Simulation summary

r2SCAN meta-GGA run on In₃NAsSb (11-20) in P3m1, 8.3 Å thick film (remark: doubtful: it includes the strain energy of another functional's geometry) finished: surface energy = 0.22 J/m2
optB88-vdW run on 4H-silicon carbide in P6₃mc, substitutional antimony on the silicon site (site 1 of 2), 1/16 substitution (remark: doubtful: it includes the strain energy of another functional's geometry) finished: substitution energy = 5.10 eV
DFT (PBEsol) run on ordered In₀.₅Ga₀.₅As₀.₅Sb₀.₅ (11-20) in P3m1, 4.3 Å thick film finished: mean distance to the nearest neighbour = 2.511 Å, distance between the film's outermost nuclei = 3.161 Å, shortest distance between two atoms = 2.406 Å
PET-OMAD-S (machine-learned potential) run on cubic boron phosphide finished: volume = 11.5 Å³/atom [measured: volume 11.77 Å³/atom (diffraction)]
DFT (PBEsol) run on Rb2SnBrCl5 in I4mm (remark: doubtful) finished: hole mass (harmonic mean over directions) = 1.221 m_e
r2SCAN meta-GGA run on Ir₂P (diiridium phosphide) in Fm-3m, substitutional arsenic on the phosphorus site, 1/8 substitution finished: substitution energy = 1.34 eV
DFT (PBEsol) run on InCa (100) in I4/mmm, 7.3 Å thick film finished: surface energy = 0.93 J/m2
PET-OMAD-S (machine-learned potential) run on Sc2InAl2N5 in C2/m, (110) surface, 5.9 Å film finished: surface energy = 2.13 J/m2
DFT (PBEsol) run on L10 PtPd (110) in P4/mmm, 13.6 Å thick film finished: density of states within about 0.2 eV of the Fermi level = 1.852 states/eV per atom
MACE-MPA-0 (machine-learned potential) run on ordered NiZnSb₀.₅As₀.₅ in P4mm, neutral antimony-on-arsenic antisite, vs. pure elements, 24 atoms/cell finished: formation energy = -0.11 eV
rev-vdW-DF2 run on PbO (lead(II) oxide) in Pmn2₁, two-dimensional (2D) nanosheet, number of layers: 2 finished: ionization potential = 4.83 eV
LAK run on ordered Cd₀.₄Zn₀.₆Se₀.₈Te₀.₂ (100) in Imm2, 4.2 Å thick film (remark: doubtful: it includes the strain energy of another functional's geometry) finished: surface energy = 0.30 J/m2
SevenNet-0 (machine-learned potential) run on ordered Cd₀.₂Hg₀.₂Zn₀.₆S in R3m finished: lowest optical phonon at the zone centre (negative if imaginary) = 25.44 cm⁻¹
DFT-LDA run on MoP (molybdenum phosphide) in P-6m2, (11-20) surface plane, 8.0 Å thick film finished: mean distance to the nearest neighbour = 2.385 Å, distance between the film's outermost nuclei = 6.585 Å, shortest distance between two atoms = 2.356 Å
r2SCAN0 run on ordered BaSi₀.₇₅Ge₀.₂₅O₃ in P1 (remark: doubtful: it includes the strain energy of another functional's geometry) finished: energy of mixing from BaGeO3 and BaSiO3 in the P212121 structure = 2.281 meV/atom
r2SCAN meta-GGA run on tetragonal hafnium oxide (100), 3.6 Å thick film finished: electron affinity = 1.96 eV [measured: HfO2 (phase not stated): electron affinity 2.5 eV]